First-principles data

[r²SCAN] D022 VNi3 (space group I4/mmm): volume = 10.8 Å³ per atom; vs measured: volume 11.14 Å³/atom (diffraction)
[r2SCAN+rVV10] LaZnSb2 (space group P4/nmm): volume = 26.1 Å³ per atom
[r2SCAN+U] PbMn2O6 (space group P-31m): volume = 10.7 Å³ per atom
[r²SCAN] hexagonal LaCuP (space group P6_3/mmc): volume = 20.0 Å³ per atom
[GGA-PBE] La3Ge (space group Pm-3m): volume = 29.4 Å³ per atom
[GGA-PBE] orthorhombic NbRh2 (space group Pnma): volume = 15.3 Å³ per atom
[r²SCAN] BaAl3 (space group R-3m): volume = 23.7 Å³ per atom
[r²SCAN] tetragonal RaRh2Ge2 (space group I4/mmm): volume = 22.5 Å³ per atom
[r²SCAN] M'-type dysprosium tantalate: volume = 12.2 Å³ per atom; vs measured: volume 12.36 Å³/atom (diffraction)
[r²SCAN] tetragonal tantalum arsenide (space group I4_1md): volume = 17.3 Å³ per atom
[r²SCAN] orthorhombic molybdenum borocarbide (space group Cmcm): volume = 10.3 Å³ per atom
[r2SCAN+rVV10] GeRu2Mo4Se8 (space group P-1): volume = 19.9 Å³ per atom
[r²SCAN] monoclinic CsScO2 (space group P2_1/c): volume = 21.7 Å³ per atom
[r²SCAN] orthorhombic scandium vanadate (space group Cmcm): volume = 13.0 Å³ per atom; vs measured: ScVO4 (I41/amd): volume 11.72 Å³/atom (diffraction)
[r²SCAN] hexagonal Li2Ac3Rh7 (space group P6_3/mmc): volume = 18.6 Å³ per atom
[r²SCAN] trigonal TmCuS2 (space group P3m1): volume = 19.6 Å³ per atom; vs measured: TmCuS2 (Pnma): volume 20.40 Å³/atom (diffraction)